First-principles data

Co2 Nb3 O12 Rb3 (P-62m) by PBE+U -> lattice parameter a 9.651 Å, lattice parameter c 3.971 Å
EuNi2As2 (I4/mmm), +1.6% biaxial strain in the (001) plane by PBE -> lattice parameter a 4.175 Å, lattice parameter c 9.976 Å, calculated density 8.007 g/cm³, mean nearest-neighbor separation 2.556 Å, minimum distance from As to its nearest neighbors 2.384 Å, first-shell As bond distance (max.) 2.384 Å; vs experimental value: unstrained EuNi2As2 (tetragonal ThCr2Si2 type, I4/mmm): a = 4.101, c = 10.047 Å (single crystal, 2 K, single-crystal neutron diffraction)